Computed values

Compound; Symmetry; System; Theory; Result; experiment
NiCu2Zn; P4/mmm; -; r2SCAN; "rigidity modulus 71 GPa; elastic modulus (E) 186 GPa"; -
FeGa3 (iron trigallide); P4_2/mnm; -; r2SCAN+rVV10; "crystallographic density Dx 7.16 g/cm^3; cohesive energy 3.61 eV/atom"; -
Th2S3; Pnma; -; r2SCAN; V/N 23.5 Å³ per atom; volume = 23.61 Å³/atom (diffraction)
In6WO12; R-3; compare: mixture; LDA; "V_LDA 11.96 Å³ per atom; E_form calculated within the LDA -1.996 eV/atom"; volume = 12.19 Å³/atom (diffraction)